DFT results

Calculations on calcium lanthanum copper oxide (CaLa2Cu2O6) (space group I4/mmm) with SevenNet-0 (machine-learned potential) yield an incompressibility of 127 GPa.

With MACE-MPA-0 (machine-learned potential), we obtain for indium aluminum gallium selenide (InAl2GaSe6) (space group R3) an incompressibility of 63 GPa.

Calculations on Tl3ClBr2 (space group P-6m2) with PET-MAD-S 1.6 (machine-learned potential) yield an incompressibility of 19 GPa.

With PET-MAD-S 1.6 (machine-learned potential), we obtain for Cu2HgSiS4 (space group I-4) an incompressibility of 74 GPa.

Calculations on LiAlNbP3 (space group Ama2) with PET-MAD-S 1.6 (machine-learned potential) (remark: doubtful: it relaxed to a cell whose proportions differ from the given one's by over 8%) yield an incompressibility of 57 GPa.

Calculations on ordered Si0.5Sn0.5 (space group Fm-3m) with PET-OMat-S (machine-learned potential) yield an incompressibility of 48 GPa.

With revPBE+D3(BJ), we obtain for Sn2GeSiO8 (space group P2/m) an incompressibility of 171 GPa.

Calculations on intermetallic PtAu7 (space group Fm-3m) with DFT-PBE yield an incompressibility of 153 GPa.

With MACE-MPA-0 (machine-learned potential), we obtain for AlInO3 (space group R3c) an incompressibility of 167 GPa.

With MACE-MPA-0 (machine-learned potential), we obtain for ordered ZnSe0.5Te0.5 (space group P-6m2) an incompressibility of 62 GPa.

With PET-OMAD-S (machine-learned potential), we obtain for ordered ZnTe0.75Se0.25 (space group P-43m) an incompressibility of 51 GPa.

Calculations on Li2PbSb2O7 (space group I4/mmm) with MACE-MPA-0 (machine-learned potential) yield an incompressibility of 109 GPa.

Calculations on iridium antimonide (Ir2Sb) (space group Fm-3m) with DFT-PBE yield an incompressibility of 205 GPa.

With PET-MAD-S 1.6 (machine-learned potential), we obtain for titanium niobium molybdenum carbide (Ti2NbMoC4) (space group P2/m) an incompressibility of 250 GPa.

With DFT-PBE, we obtain for Al2AsSb (space group R3m) an incompressibility of 56 GPa.

In experiments on Sb (trigonal, R-3m), the bulk modulus is 42 GPa. Calculations on antimony (space group R-3m) (started as P21/m) with DFT (LDA) yield an incompressibility of 67 GPa.

With SevenNet-0 (machine-learned potential), we obtain for Bi2InGaO6 (space group P-6m2) an incompressibility of 139 GPa.

Experiment gives Ag (Fm-3m) a bulk modulus of 103.6 GPa. With SevenNet-0 (machine-learned potential), we obtain for silver (space group Fm-3m) an incompressibility of 91 GPa.

With GFN1-xTB (tight binding), we obtain for Al4P2AsSb (space group Cm) (on the lattice of Ga4P2AsSb) an incompressibility of 43 GPa.

Calculations on Ga4AlPSb4 (space group Cm) with PET-MAD-S 1.6 (machine-learned potential) yield an incompressibility of 53 GPa.

In experiments on Pd (Fm-3m), the bulk modulus is 181 GPa. Calculations on palladium (space group Fm-3m) with DFT-PBE yield an incompressibility of 169 GPa.

Calculations on beryllium tantalum vanadium phosphide (Be2TaVP2) (space group P-6m2) with MACE-MPA-0 (machine-learned potential) (remark: doubtful: it relaxed to a cell whose proportions differ from the given one's by over 8%) yield an incompressibility of 175 GPa.

Calculations on TaNbSb2 (space group C2) with PET-OMat-S+D3(BJ) (machine-learned potential) yield an incompressibility of 143 GPa.

Calculations on InGaAlN3 (space group P3m1) with PET-MAD-S 1.6+D3(BJ) (machine-learned potential) yield an incompressibility of 180 GPa.